compound; symmetry; case; theory; remark; work function [eV]; experiment
FeNiB₂; #31; (100) slab, 6.1 Å thick; r2SCAN; doubtful; 5.13; -
Ti4CN; I-4m2; (100) surface, 6.2 Å film; PBEsol; -; 3.56; -
HfVSi4; Amm2; (010) surface, 7.1 Å film; PBE; -; 4.54; -
Ta₂NbCN₂; #38; (010) slab, 4.6 Å thick; PBEsol; -; 4.25; -
hcp zinc metal; -; (0001) slab, 10.2 Å thick; LDA; -; 4.53; work function = 4.4 eV (single crystal, (0001) face, photoemission)
PtNiGe₂; -; (010)-cut slab, thickness ≈ 11 Å, indices referred to the ordered cell; r²SCAN+SOC; -; 4.79; -
Sr2AgO4; I4/mmm; (001) surface, 6.2 Å film; PBE; -; 4.08; -
NiFe; -; (001)-cut slab, ~9 Å slab cut parallel to the {10-10} planes of the hexagonal parent structure; r2SCAN; -; 4.47; -
ReSSe; #164; atomically thin sheet, 3-layer-thick film; optB88-vdW; doubtful; 4.41; -
NbMoSe4; Pmma; sheet, 2 layers; PBE+rVV10L; -; 5.57; -
half-Heusler MgPtSb; F-43m; (110) surface, 9.0 Å film; PBE; -; 4.31; -
CoFe; #67; (110) slab, 9.1 Å thick; WC; -; 4.09; -